Simulation summary

MgAg2SnS4 (I-4), substitutional Mo on the Sn site, 1 in every 4 substituted; PBEsol; net spin magnetic moment per cell 1.997 Bohr magnetons
cadmium(II) bromide, sheet; HSE06; calculated largest gap near EF 4.462 eV; calculated energy of the lowest unoccupied state relative to the highest occupied state 4.462 eV
ferroelectric sodium nitrite, (010) surface, 5.4 Å thick film; PBE0@PBE; E_vac − E_VBM 8.1 eV
tetradymite-type Sb2SeTe2; r2SCAN+D4; V/N 31 Å^3/atom [experiment: volume = 30.32 Å³/atom (302 K, diffraction)]